Calculated properties

Compound  Symmetry  System  Functional  Remark  Result  experiment
Rb2Cu2STe  Amm2  -  PET-OMAD-S (machine-learned potential)  -  average volume per atom 33.3 Å³ per atom  -
Zr3Co2Cu  P4/mmm  -0.5% biaxial strain in the (001) plane  r2SCAN  -  length of lattice vector a 3.184 Å; c lattice constant 9.597 Å; density 7.769 g/cc; average nearest-neighbour interatomic distance 2.748 Å; shortest Co–neighbor distance in the first coordination shell 2.730 Å; longest Co bond length in the first coordination shell 3.253 Å  -
Ga4TeSeS2  -  sheet, +1.5% uniaxial strain along a shortest lattice vector, other dimensions held  HSE06+D3(BJ)  doubtful  electron affinity 3.76 eV  -
ZrMoVN3  Imm2  -  N12  -  average volume per atom 10.3 Å³ per atom  -
SnTiVN4  Cmc21  -  HSE06  -  average DOS within approximately ±0.4 eV of the Fermi level 0.162 states/eV per atom  -
Cs2InH5  P4/mmm  -  vdW-DF2  without LO-TO splitting  highest-frequency Γ mode without LO–TO splitting 1251 cm-1  -
Fe5Ni6Al  Immm  -  r2SCAN  -  formation energy from the elements -0.18 eV/atom  -
D019 Fe3Ge  P63/mmc  -  PBEsol+DMFT  -  largest lasting magnetic moment of any d shell in the paramagnetic regime 1.332 Bohr magnetons; max. instantaneous d moment 2.114 Bohr magnetons; quasiparticle mass renormalization 3.350  -
Lu2ZnNi2  Immm  -  r2SCAN  -  average DOS within approximately ±0.2 eV of the Fermi level 0.547 states/eV per atom; GH 43.14 GPa; Young's modulus (Voigt–Reuss–Hill average) 113.9 GPa; Poisson's ratio (Voigt–Reuss–Hill average) 0.320; polycrystalline longitudinal elastic wave velocity vl 3.967 km s⁻¹; transverse acoustic velocity vT in polycrystalline form 2.043 km s⁻¹  -
Pb4Ga4GeS12  P-421c  +2.4% biaxial strain in the (001) plane  TASK  -  theoretical bandgap energy 3.60 eV  unstrained Pb4Ga4GeS12 (P-421c): band gap 2.35 eV (optical spectrum)
SrPtGe3  I4mm  biaxial ε∥ = -1.5%, (001) plane  PBEsol  -  average DOS within approximately ±0.2 eV of the Fermi level 0.314 states/eV per atom; E_strain 3.291 meV per atom; average in-plane normal stress (+ tensile, − compressive) -1.774 GPa  -
Y2Mn2Ga2C  C2/m  -  PBEsol  -  average volume per atom 15.8 Å³ per atom  -
Hg6SSe2Te3  Pmm2  cell parameters taken from Cd6SSe2Te3  PBEsol  -  average nearest-neighbour interatomic distance 2.656 Å; ⟨dNN⟩ (Hg site, 4-fold coordination) 2.706 Å  -
SnSi7C2Ge6  R3m  +1.6% biaxial strain parallel to (0001), zero out-of-plane strain  r2SCAN  -  average nearest-neighbour interatomic distance 2.247 Å; shortest Ge–neighbor distance in the first coordination shell 2.370 Å; longest Ge bond length in the first coordination shell 2.658 Å  -
SnGe3Si6  Imm2  [001]–[010] shear strain: +1.5%  r2SCAN  -  E_strain 1.061 meV per atom; shear stress τ 1.026 GPa  -
AuGaSe2  R-3m  -  r2SCAN  -  formation energy from the elements -0.34 eV/atom  -